Simulation summary

Within GGA-PBEsol, NaAu2N [P4/mmm] is found to have a formation enthalpy of 0.35 eV per atom.
Within GGA-PBEsol, a sheet of NdLaS6 is found to have a work function φ of 6.11 eV.
Within vdW-DF-cx, MgCoO2 [P3m1] (remark: not the ground state) is found to have a formation enthalpy of -1.70 eV per atom.
WTi2VO8 [Cmm2] was studied in r²SCAN, where its formation enthalpy equals -2.89 eV per atom.
Sr2FeBiO6 [P4/mmm] was studied in GGA-PBEsol, where its formation enthalpy equals -1.89 eV per atom.
SiGe [R-3m] (-1% biaxial strain in the (0001) plane) was studied in SevenNet-l3i5 (machine-learned potential), where its atomic volume equals 21.6 A^3/atom.
Within GGA-PBEsol, rhombohedral perovskite KNbO3 is found to have an atomic volume of 12.9 A^3/atom. In experiments on KNbO3 (P4mm), the volume is 12.98 Å³/atom (diffraction).
LaScO3 [R-3c] (at 6 GPa) was studied in DFT-LDA, where its lattice parameter a equals 5.650 angstrom, its lattice parameter c equals 13.38 angstrom, its crystallographic density Dx equals 6.242 g/cm3, its average nearest-neighbor distance equals 2.096 angstrom, its min. La–1NN distance equals 2.319 angstrom and its largest La–ligand distance in the first coordination shell equals 2.319 angstrom. Experimentally, LaScO3 (perovskite, Pnma) at ambient pressure has a density of 5.786 g/cm³ (from unit-cell volume).
Mg4SeTe3 [P3m1] was studied in PET-OMat-S (machine-learned potential), where its atomic volume equals 32.5 A^3/atom.
Within PBE+U, TiSiO4 [Fmmm] (remark: doubtful) is found to have an average electron effective mass of 1.46 m_0.
Within DFT-LDA, Sr2TiRuO6 [P4/mmm] is found to have a density of states within about 0.2 eV of the Fermi energy of 0.342 states/eV per atom.
Na2MnSi2O6 [Fdd2] was studied in PBE+U, where its lattice parameter a equals 7.234 angstrom, its b-axis length equals 22.02 angstrom and its lattice parameter c equals 7.655 angstrom.